Calculated properties

When HP3-silicon disulfide is calculated with GW (G0W0 from PBEsol), the calculated smallest direct gap is 4.087 eV.
We ran HSE06@PBE on ordered Ga0.5Al0.5As in P3m1, No. 156 (-0.75% isotropic strain within the (0001) plane) and found that its calculated smallest direct gap is 1.626 eV.
We ran PBEsol on R-phase bismuth ferrite (+0.75% isotropic strain within the (0001) plane) and found that its calculated smallest direct gap is 0.852 eV.
We ran PBE on Sn3SeTe2 in P-3m1, No. 164 (+2.4% (0001) biaxial strain, out-of-plane dimension fixed) (remark: doubtful: the gap is so narrow that the bands may be crossed or inverted) and found that its calculated smallest direct gap is 0.113 eV.
We ran HSE06@PBE on Zr2Hf3S3Se7 in P3m1, No. 156 (+1.5% (0001) biaxial strain, out-of-plane dimension fixed) and found that its calculated smallest direct gap is 2.025 eV.
In the lab, unstrained As2Te3 (C2/m) shows a band gap of 1.0 eV (298 K). We ran HSE06@PBE on As2Te3 in C2/m (-0.8% uniaxial strain along [100]) and found that its calculated smallest direct gap is 0.786 eV.
We ran HSE06@PBE on Sn5MgO6 in P4mm, No. 99 (+2.4% isotropic strain within the (001) plane) and found that its calculated smallest direct gap is 2.236 eV.
We ran r2SCAN on SnSi7 in Amm2 (+2% biaxial strain in the (001) plane) and found that its calculated smallest direct gap is 0.512 eV.
We ran PBEsol on a nanosheet of ordered W0.5Mo0.5O3 (remark: doubtful: the gap is so narrow that the bands may be crossed or inverted) and found that its calculated smallest direct gap is 0.935 eV.
We ran HSE06 on Al2Ge2O5 in P-3m1, No. 164 (using the Sc2Ge2O5 cell parameters) and found that its calculated smallest direct gap is 1.633 eV.
When LaKO2 in R-3m, No. 166 is calculated with HSE06@PBE, the calculated smallest direct gap is 5.345 eV.
Measurements on HfO2 (monoclinic, P21/c) at ambient pressure find a smallest direct gap of 5.61 eV (powder, 300 K, diffuse reflectance). We ran LDA on cubic HfO2 in Fm-3m (at 6 GPa) and found that its calculated smallest direct gap is 3.653 eV.